{"formula": "Na4Be4AsP3", "sg": "I4mm, no. 107", "xc": "r²SCAN", "average volume per atom [Å³ per atom]": 16.1}
{"formula": "rubidium palladium oxide (Rb2PdO2)", "sg": "Immm, no. 71", "xc": "r²SCAN", "average volume per atom [Å³ per atom]": 17.9}
{"formula": "indium phosphide (InP)", "xc": "GFN1-xTB (tight binding)", "average volume per atom [Å³ per atom]": 26.7, "experiment": "volume 25.27 Å³/atom (diffraction)"}
{"formula": "indium gallium nitride (InGa3N4)", "sg": "R3m, no. 160", "xc": "HSE", "average volume per atom [Å³ per atom]": 12.4}
{"formula": "Cs2SnHgCl6", "sg": "R-3", "xc": "r²SCAN", "average volume per atom [Å³ per atom]": 32.1}
{"formula": "vanadium niobium nitride (VNb5N6)", "sg": "P-62m, no. 189", "xc": "GGA-PBEsol", "average volume per atom [Å³ per atom]": 10.1}
{"formula": "Mg2GaPN4", "sg": "Pmn2_1, no. 31", "xc": "r²SCAN", "average volume per atom [Å³ per atom]": 11.0}
{"formula": "perovskite potassium tantalate", "case": "uniaxial strain ε = +2.4% along [001]", "xc": "vdW-DF-C09", "average volume per atom [Å³ per atom]": 12.9, "experiment": "unstrained KTaO3 (Pm-3m): volume 12.69 Å³/atom (298 K, diffraction)"}
{"formula": "rubidium sodium titanium telluride (Rb2Na2TiTe4)", "sg": "C222, no. 21", "xc": "DFT-LDA", "average volume per atom [Å³ per atom]": 36.5}
{"formula": "barium palladium germanide (BaPdGe3)", "sg": "I4mm, no. 107", "case": "uniaxial strain ε = -3% along [110]", "xc": "DFT-LDA", "average volume per atom [Å³ per atom]": 20.5}
{"formula": "indium iron fluoride (InFeF6)", "sg": "P-1, no. 2", "case": "uniaxial strain ε = -1% along [11-20]", "xc": "HSE", "average volume per atom [Å³ per atom]": 14.8}
{"formula": "La2TeSeS", "sg": "P2/m", "xc": "SCAN+rVV10", "average volume per atom [Å³ per atom]": 33.8}
{"formula": "Ge2N2S", "sg": "I4/mmm, no. 139", "xc": "GGA-PBEsol", "average volume per atom [Å³ per atom]": 15.8}
{"formula": "intermetallic TaCu2Al", "sg": "P4mm, no. 99", "xc": "r²SCAN", "average volume per atom [Å³ per atom]": 13.8}
{"formula": "potassium hafnium oxide (KHfO3)", "sg": "C2/m, no. 12", "xc": "HSEsol+SOC", "average volume per atom [Å³ per atom]": 13.9}
{"formula": "scandium gold germanide (ScAuGe)", "sg": "P6_3mc, no. 186", "case": "uniaxial strain ε = +1% along [11-20]", "xc": "DFT-LDA", "average volume per atom [Å³ per atom]": 17.9, "experiment": "unstrained ScAuGe (P63mc): volume 18.34 Å³/atom (diffraction)"}
{"formula": "hafnium niobium phosphide (HfNbP2)", "sg": "R3m, no. 160", "xc": "r²SCAN", "average volume per atom [Å³ per atom]": 17.0}
{"formula": "intermetallic Zr4Al", "sg": "I4/m, no. 87", "xc": "EAM (force field)", "average volume per atom [Å³ per atom]": 22.6}
{"formula": "intermetallic IrPd3", "sg": "Pm-3m, no. 221", "xc": "vdW-DF-cx", "average volume per atom [Å³ per atom]": 14.4}
{"formula": "copper germanide (Cu7Ge)", "sg": "Fm-3m, no. 225", "xc": "PET-OMAD-S (machine-learned potential)", "average volume per atom [Å³ per atom]": 11.8}
{"formula": "platinum iridium silicide (PtIrSi)", "sg": "P4/nmm, no. 129", "xc": "optB86b-vdW", "average volume per atom [Å³ per atom]": 15.0}
{"formula": "magnesium zinc oxide (MgZnO2)", "sg": "I-42d, no. 122", "xc": "PET-OMat-S (machine-learned potential)", "average volume per atom [Å³ per atom]": 12.3}
{"formula": "intermetallic Pt4AuCu", "sg": "P4/mmm, no. 123", "xc": "EAM (force field)", "average volume per atom [Å³ per atom]": 14.7}
{"formula": "AgSbS", "sg": "C2/m, no. 12", "xc": "PET-OMat-S (machine-learned potential)", "average volume per atom [Å³ per atom]": 25.4}